Simulation summary

GdCo₂B₂, (101) thin film, thickness ≈ 10 Å
functional: r²SCAN
remark: doubtful
calculated energy band gap: 0.00 eV

GaAl3P2As2 (P3m1), (11-20) surface, 3.9 Å film
functional: r²SCAN
EA: 3.64 eV

Zr₆IrSb₂ (P-62m, no. 189)
functional: r²SCAN
unit cell dimension a: 7.865 Å
lattice parameter c: 3.675 Å

CeP2 (P21/c)
functional: GGA-PBEsol
net magnetic moment μ: 0.09 μ_B/atom

Na₁₆Ba₆N (Im-3m, no. 229), neutral V(Na) defect (6-fold site), calculated in a cell of 46 atoms
functional: vdW-DF-cx
mean density of states in a window of roughly ±0.4 eV centred on EF: 0.759 states/eV per atom

CaZn₂Al₂, (100) thin film, thickness ≈ 8 Å, Si substituted for the outermost Al
functional: HSE
calculated energy band gap: 0.00 eV

Na₄LiSbO₅ (Cm, no. 8)
functional: N12
ΔEf: -1.54 eV/atom

(100)-oriented Hf₄CN surface (I4₁md, no. 109), film 11.3 angstroms in thickness
functional: BEEF-vdW
E_vac − EF: 3.70 eV

Pt₃In (C2/m, no. 12), neutral V(Pt) defect (site 3 of 3), calculated in a cell of 32 atoms
functional: r²SCAN
mean density of states in a window of roughly ±0.4 eV centred on EF: 0.571 states/eV per atom

(100)-oriented K₂CaSn₂S₄ surface (C2/m, no. 12), film 19.5 angstroms in thickness
functional: r2SCAN+D3(BJ)
EA: 2.85 eV

wurtzite-derived zinc titanium nitride, In(Ti) defect, on 1 of 8 sublattice sites
functional: r²SCAN
ΔE_sub: 5.74 eV

titanium aluminum carbide 312 MAX phase, As(Al) defect, on 1 of 8 sublattice sites
functional: r2SCAN+rVV10
mean density of states in a window of roughly ±0.4 eV centred on EF: 0.293 states/eV per atom

Cu₂HgSnTe₄ (I-42m, no. 121)
functional: r²SCAN
unit cell dimension a: 6.259 Å
lattice parameter c: 12.37 Å
measured: a = 6.19 Å

VWGeSi₃ (Amm2, no. 38), Mo(W) defect, on 1 of 6 sublattice sites
functional: HSE
ΔE_sub: -0.49 eV

Mg4Co (C2/c)
functional: r²SCAN
mean density of states in a window of roughly ±0.4 eV centred on EF: 0.407 states/eV per atom
spin polarization near EF: -18.84 %
maximum local spin moment: 1.553 μB

mercury telluride (F-43m, no. 216), Si(Te) defect, on 1 of 27 sublattice sites
functional: r2SCAN-L
remark: doubtful: it includes the strain energy of another functional's geometry
ΔE_sub: 1.96 eV

TiPdSi (Pnma), (001) surface, 7.4 Å film
functional: r²SCAN
mean nearest-neighbour (NN) spacing: 2.478 Å
height difference between the highest and lowest nuclei in the film: 5.853 Å
minimum interatomic distance: 2.397 Å

Ir4Rh4Zn4Al3In (P-42m)
functional: MACE-MPA-0 (machine-learned potential)
bulk elastic modulus: 188 GPa

CuAsTe₃ (Cmc2₁, no. 36)
functional: r²SCAN
unit cell dimension a: 4.259 Å
b: 18.91 Å
lattice parameter c: 7.049 Å
mass density: 6.097 g/cm3
mean nearest-neighbour (NN) spacing: 2.655 Å
minimum interatomic distance: 2.553 Å

Cu₂InAlO₄ (Pmma, no. 51), Ag(Cu) defect (site 1 of 2), on 1 of 8 sublattice sites
functional: PET-MAD-S 1.6 (machine-learned potential)
ΔE_sub: 0.50 eV

KTlAu₂I₄ (I222, no. 23)
functional: MGGAC
calculated energy band gap: 3.18 eV

(001)-oriented InGa₂AlS₆ surface (C2/c, no. 15), film 9.3 angstroms in thickness
functional: GGA-PBEsol
E_vac − E_VBM: 6.48 eV

Ta3Nb8 (C2/m)
functional: r²SCAN
mean density of states in a window of roughly ±0.4 eV centred on EF: 1.357 states/eV per atom

(001)-oriented ScZrTe surface (P4/nmm, no. 129), film 7.9 angstroms in thickness
functional: r²SCAN
mean nearest-neighbour (NN) spacing: 2.917 Å
height difference between the highest and lowest nuclei in the film: 5.050 Å
minimum interatomic distance: 2.914 Å

(100)-oriented Rb₂NaHgF₆ surface (I4/m, no. 87), film 9.2 angstroms in thickness
functional: HSE
calculated energy band gap: 0.00 eV

(110)-oriented CaAuInGa surface (C2/m, no. 12), film 8.2 angstroms in thickness
functional: HSEsol+SOC
remark: doubtful: it includes the strain energy of another functional's geometry
surface energy per unit area: 1.06 J/m^2

FeSeO4 (Pmn21), (100) surface, 11.9 Å film
functional: r2SCAN+rVV10
remark: not the ground state
net magnetic moment μ: 0.67 μ_B/atom

CoCrAs₂ (Pmn2₁, no. 31)
functional: PBEsol+DMFT
largest local d moment surviving at long times in the paramagnet: 1.824 μB
highest instantaneous on-site magnetic moment of the d electrons: 2.533 μB

IrPtCo₆Ni₂ (Pm, no. 6)
functional: HSE
mean density of states in a window of roughly ±0.4 eV centred on EF: 0.273 states/eV per atom
spin polarization near EF: -14.79 %
maximum local spin moment: 2.208 μB

HfTiN2 (Pmmn), (010) surface, 6.6 Å film
functional: WC
mean density of states in a window of roughly ±0.2 eV centred on EF: 0.365 states/eV per atom

(010)-oriented CuZn₃Ga surface (Cmcm, no. 63), film 5.7 angstroms in thickness
functional: optPBE-vdW
remark: doubtful: it includes the strain energy of another functional's geometry
surface energy per unit area: 0.86 J/m^2

ZrTi2Co6P6 (Fmmm)
functional: r²SCAN
mass density: 6.602 g/cm3
mean nearest-neighbour (NN) spacing: 2.294 Å
unit cell dimension a: 5.158 Å
b: 9.165 Å
lattice parameter c: 15.46 Å
average nearest-neighbor distance around Zr (CN = 16): 2.875 Å